Computed values

LuAu2 (No. 139) / rev-vdW-DF2 / formation energy: -0.9 eV/atom
Ba2V4Te3O18 (No. 15) / r2SCAN+rVV10, corrected for spin-orbit coupling / formation energy: -2.3 eV/atom
PbF2 (Fm-3m) / PBE0 / formation energy: -2.4 eV/atom; vs measured: formation enthalpy = -161.6 kcal/mol (β, 298 K)
ErBiW2O9 (No. 62) / revPBE / formation energy: -2.2 eV/atom
calcium fluoride phosphate (No. 176) / BEEF-vdW / formation energy: -3.0 eV/atom; vs measured: formation enthalpy = -13744 kJ/mol for Ca10(PO4)6F2 (apatite, 298.15 K)
chromium monosilicide (No. 198) / MS2 / formation energy: -0.1 eV/atom; vs measured: formation enthalpy = -15 kcal/mol (298 K)
half-Heusler LuPtBi (F-43m) / SCAN / formation energy: -1.2 eV/atom
NbS2Cl2 (C2/m) / RPBE (remark: it relaxed far from the starting structure) / formation energy: -1.0 eV/atom
Cs2TlAgBr6 (No. 225) / MS2 / formation energy: -1.1 eV/atom
K3Cr2P3S12 (P21/c) / LDA (remark: it relaxed far from the starting structure) / formation energy: -0.7 eV/atom
indium fluoride (No. 167) / B3LYP / formation energy: -2.7 eV/atom; vs measured: formation enthalpy = -1189 kJ/mol
rock-salt uranium monoxide / HSE06+D3 / formation energy: -2.5 eV/atom
Na7Co2O6 (No. 15) / revPBE / formation energy: -1.2 eV/atom
double perovskite cesium sodium iron chloride / PBE+U / formation energy: -1.7 eV/atom
lithium nitride (No. 191) / revPBE / formation energy: -0.3 eV/atom; vs measured: formation enthalpy = -165 kJ/mol (298 K)
spinel ZnGa2O4 (Fd-3m) / revPBE+D3 / formation energy: -1.7 eV/atom
alamosite (lead metasilicate) / PET-MAD (a learned potential that was trained on r2SCAN), at its own relaxed structure and not DFT's / formation energy: -2.4 eV/atom; vs measured: formation enthalpy = -1144.9 kJ/mol (alamosite, 298.15 K)
vanadium(III) chloride (No. 148) / PET-OMat (a learned potential that was trained on PBE), at its own relaxed structure and not DFT's / formation energy: -1.2 eV/atom; vs measured: formation enthalpy = -137 kcal/mol (BiI3 type)
antifluorite Li2S (Fm-3m) / r2SCAN / formation energy: -1.5 eV/atom; vs measured: formation enthalpy = -106.7 kcal/mol (298 K)
CaZn2P2 (No. 164) / r2SCANh / formation energy: -0.9 eV/atom
NaB15 (Imma) / RPBE / formation energy: -0.1 eV/atom
cubic CaZrO3 (Pm-3m) / HSEsol / formation energy: -3.3 eV/atom; vs measured: CaZrO3 (perovskite, Pnma): formation enthalpy = -1766.9 kJ/mol (298.15 K)
γ-titanium aluminide / PBE / formation energy: -0.4 eV/atom; vs measured: formation enthalpy = -72.7 kJ/mol
strontium nitrate (No. 205) / vdW-DF2 / formation energy: -1.1 eV/atom; vs measured: formation enthalpy = -975.9 kJ/mol (298 K)